Simulation summary

r2SCAN+U run on monoclinic MgTi₂O₄ in No. 4 finished: atomic volume = 11.0 Å³ per atom
r²SCAN run on hexagonal PaCuSi in No. 194 finished: atomic volume = 18.2 Å³ per atom
r2SCAN+rVV10 run on Tl2PbGeS4 in P21/c finished: atomic volume = 26.3 Å³ per atom [experiment: volume 26.58 Å³/atom (diffraction)]
r²SCAN run on tetragonal ZrTi₂Ga₄ in No. 139 finished: atomic volume = 16.5 Å³ per atom
r²SCAN run on Sr3Ca2Cu in Immm finished: atomic volume = 44.3 Å³ per atom
r²SCAN run on orthorhombic Nb₂VGe₆ in No. 21 finished: atomic volume = 15.7 Å³ per atom
r²SCAN run on Ca5In2 in Ibam finished: atomic volume = 33.2 Å³ per atom
r²SCAN run on rhombohedral La₂Cu₅Al₁₂ in No. 166 finished: atomic volume = 16.6 Å³ per atom
r²SCAN run on tetragonal Ni₁₅ZnSn₄ in No. 123 finished: atomic volume = 12.2 Å³ per atom
r²SCAN run on orthorhombic Zr₃Pt₃ZnIn₂ in No. 38 finished: atomic volume = 18.8 Å³ per atom
r²SCAN run on hexagonal Fe₃Al₉Si in No. 194 finished: atomic volume = 13.7 Å³ per atom
r²SCAN run on trigonal Ba₃Al₂ZrO₈ in No. 164 finished: atomic volume = 15.2 Å³ per atom
r²SCAN run on rhombohedral Sr₂CaGa₂ in No. 166 finished: atomic volume = 30.5 Å³ per atom
r2SCAN+rVV10 run on orthorhombic Cs₂AgI₅ in No. 69 finished: atomic volume = 45.7 Å³ per atom
r²SCAN run on tetragonal Y₂Pt₃AgGe₄ in No. 115 finished: atomic volume = 18.7 Å³ per atom
r2SCAN+rVV10 run on monoclinic RbPaCl₅ in No. 15 finished: atomic volume = 31.4 Å³ per atom
r²SCAN run on orthorhombic Pd₆Cu₅Te in No. 71 finished: atomic volume = 14.1 Å³ per atom
r²SCAN run on monoclinic Y₃Zn₄Al₇ in No. 12 finished: atomic volume = 18.4 Å³ per atom
r2SCAN+U+rVV10 run on monoclinic CsCuCl₃ in No. 15 finished: atomic volume = 26.3 Å³ per atom [experiment: CsCuCl3 (P6122): volume 26.94 Å³/atom (diffraction)]
r²SCAN run on monoclinic Ca₂PaPuN₄ in No. 10 finished: atomic volume = 15.5 Å³ per atom
r²SCAN run on monoclinic Ca₈Au₂Al in No. 12 finished: atomic volume = 32.0 Å³ per atom
r2SCAN+U+rVV10 run on HgMnCl4 in R-3m finished: atomic volume = 24.2 Å³ per atom
r²SCAN run on Au2GeBi in R-3m finished: atomic volume = 22.1 Å³ per atom
r2SCAN+rVV10 run on triclinic Ag₃Te₂Cl in No. 2 finished: atomic volume = 25.3 Å³ per atom
r2SCAN+rVV10 run on Cs2PtAs2S6 in P-3 finished: atomic volume = 26.3 Å³ per atom
r²SCAN run on orthorhombic Sr₆InGe₂ in No. 71 finished: atomic volume = 36.8 Å³ per atom
r²SCAN run on tetragonal CeGeO in No. 139 finished: atomic volume = 19.5 Å³ per atom
r²SCAN run on monoclinic Na₄Sr₂SiP₄ in No. 9 finished: atomic volume = 24.6 Å³ per atom
r²SCAN run on monoclinic CuS₂ in No. 12 finished: atomic volume = 16.7 Å³ per atom [experiment: CuS2 (P21): volume 15.50 Å³/atom (293 K, diffraction)]
r²SCAN run on orthorhombic TaFeRuIr in No. 47 finished: atomic volume = 14.4 Å³ per atom
r2SCAN+rVV10 run on ScSeI in Pmmn finished: atomic volume = 30.8 Å³ per atom
r²SCAN run on tetragonal CaPd₂Sn₂ in No. 129 finished: atomic volume = 22.3 Å³ per atom